Simulation summary

Q: What does N12-SX give for Cd$_2$Pb$_3$SnS$_6$ [P3m1, #156]?
A: The theoretical band gap is 0.88 eV.

Task: estimate the MACE-MPA-0 (machine-learned potential) result for In3B2SbAs4 [Imm2] (remark: without LO-TO splitting).
Answer: highest optical phonon frequency at Γ 409 cm-1

Task: estimate the DD-RSH-CAM result for SeS$_2$ [P-3m1, #164].
Answer: theoretical lowest direct band-gap energy E$_{dir}$ 1.270 eV

Q: What does r²SCAN give for Y2TaMoCSi2 [Cm]?
A: The average volume per atom is 18.1 Å^3/atom.

Q: What does PET-OMAD-S (machine-learned potential) give for LuIrAl [P-62m] (-3.6% biaxial strain in the (0001) plane, other dimensions held)?
A: The minimum optical phonon frequency ω$_{min}$ at the Γ point (imaginary modes negative) is 85.72 cm-1.

Task: estimate the BEEF-vdW result for CoPt$_5$ [P4/mmm, #123] (remark: doubtful).
Answer: average volume per atom 15.2 Å^3/atom

Q: What does TASK give for ordered Si$_{0.5}$Sn$_{0.5}$ [F-43m, #216]?
A: The strong-absorption onset (α = 10 μm⁻¹) is 2.144 eV, the spectral reflectance at 589 nm is 40.86 %, the index of refraction at 589 nm is 4.508, the extinction coefficient k at 589 nm is 0.391, the index of refraction at 193 nm is 0.935 and the extinction coefficient k at 193 nm is 2.584.

Task: estimate the vdW-DF-C09 result for ordered Mo$_{0.5}$W$_{0.5}$N$_2$ [P-6m2, #187] (+3% biaxial strain in the (11-20) plane).
Answer: theoretical lowest direct band-gap energy E$_{dir}$ 1.115 eV

Q: What does GGA-PBEsol give for PrPtPdAl [P6$_3$mc, #186] (on the lattice of PrPtPdIn)?
A: The theoretical band gap is 0.00 eV.

Task: estimate the PET-MAD-S 1.6 (machine-learned potential) result for Hf$_5$Ir [C2/m, #12].
Answer: formation enthalpy -0.33 eV per atom

Task: estimate the MS-PBEl result for Au2SnSb [P4/mmm] (-0.8% uniaxial strain along [110]).
Answer: average volume per atom 22.6 Å^3/atom

Task: estimate the r²SCAN result for AuAlSTe [I212121].
Answer: theoretical lowest direct band-gap energy E$_{dir}$ 0.718 eV

Task: estimate the HSE06 result for SnZr$_3$Se$_6$Te$_2$ [P3m1, #156] (at 4.5 GPa).
Answer: DOS within ~0.4 eV of E$_F$ 0.146 states/eV per atom

Q: What does r²SCAN give for CrPd$_5$Te [P4/mmm, #123] (at 8 GPa)?
A: The dilatation ΔV/V is -4.799 %.

Task: estimate the PET-MAD-S 1.6 (machine-learned potential) result for TiZr$_2$Rh$_4$Zn [R-3m, #166].
Answer: elastic stiffness coefficient c$_{11}$ 238.4 GPa, elastic stiffness coefficient c$_{12}$ 149.5 GPa, elastic stiffness coefficient c$_{13}$ 115.7 GPa, elastic stiffness coefficient c$_{33}$ 254.3 GPa and elastic stiffness coefficient c$_{44}$ -118.5 GPa

Q: What does GGA-PBEsol give for scheelite ScVO$_4$ (-2.4% uniaxial strain along [110])?
A: The theoretical lowest direct band-gap energy E$_{dir}$ is 2.102 eV.
As measured, unstrained ScVO4 (I41/amd) has an optical gap of 3.49 eV (77 K, lowest band of the luminescence excitation spectrum).